DFT results

We ran r2SCAN on Na4IrO4 [I4/m] and found that its calculated E<sub>g</sub> is 0.00 eV. We ran PBE+U on Sr<sub>2</sub>ZrTiO<sub>6</sub> [I4/m] and found that its mean atomic volume is 13.2 Å³ per atom. When BaAuBi [P6<sub>3</sub>/mmc] (at the lattice parameters of BaAgBi) is calculated with PBEsol, the compression modulus is 42 GPa. When GeGa2Te4 [I-4m2] is calculated with SevenNet-0 (machine-learned potential), the E<sub>form</sub> is -0.10 eV/atom. When a 2D form of Bi<sub>2</sub>SeTe<sub>2</sub> is calculated with LDA (remark: doubtful), the E<sub>vac</sub> − E<sub>CBM</sub> is 4.92 eV. When ScIn2Bi2As [P-6m2] is calculated with PBE+D3(BJ), the E<sub>form</sub> is -0.11 eV/atom. When cubic Laves phase MgCu<sub>2</sub> (at 20 GPa) is calculated with EAM (force field), the mean atomic volume is 13.3 Å³ per atom. When MgCu2 (Fd-3m) at ambient pressure is measured, the volume is 14.42 Å³/atom (diffraction). When ZrTa<sub>4</sub>C<sub>5</sub> [R-3m] is calculated with PBEsol, the E<sub>form</sub> is -0.74 eV/atom. We ran PBEsol on LiH [Fm-3m] (+2% biaxial strain in the (001) plane) and found that its static k value is 15.2. When unstrained LiH (Fm-3m) is measured, the static permittivity is 12.9 (298 K, 7Li isotope). When Na<sub>2</sub>TaNbO<sub>6</sub> [R3] is calculated with SevenNet-0 (machine-learned potential), the VRH shear modulus G is 51.43 GPa, the VRH-averaged elastic modulus E is 133.7 GPa, the elastic tensor component C<sub>11</sub> is 199.2 GPa, the elastic tensor component C<sub>12</sub> is 70.43 GPa, the elastic tensor component C<sub>13</sub> is 69.26 GPa and the elastic tensor component C<sub>33</sub> is 184.6 GPa. We ran PBE on LuAuGe [P6<sub>3</sub>mc] (+1.5% uniaxial deformation along [11-20], cell otherwise fixed) and found that its energy relative to the unstrained structure is 2.058 meV per atom and its uniaxial stress σ (positive in tension) is 2.280 GPa. When TaTi<sub>5</sub>C<sub>4</sub>Si<sub>2</sub> [P-3m1] is calculated with PBE (remark: doubtful: it includes the strain energy of another functional's geometry), the E<sub>form</sub> is -0.87 eV/atom. We ran r2SCAN on Hf<sub>2</sub>TiNbN<sub>4</sub> [Cmmm] and found that its mean density of states in a window of roughly ±0.4 eV centred on E<sub>F</sub> is 0.386 states/eV per atom and its energy difference ΔE with respect to the P2/m ordered configuration is 4.917 meV per atom. When In<sub>2</sub>NAs [R3m] is calculated with PET-OMat-S (machine-learned potential), the mean atomic volume is 22.3 Å³ per atom. We ran HSE06@PBE on Sr2ZrPbO6 [P4/mmm] and found that its calculated minimum direct energy gap is 3.422 eV. When CsTlAs<sub>2</sub>F<sub>12</sub> [P-1] is calculated with PET-MAD-S 1.6 (machine-learned potential), the mean atomic volume is 16.1 Å³ per atom.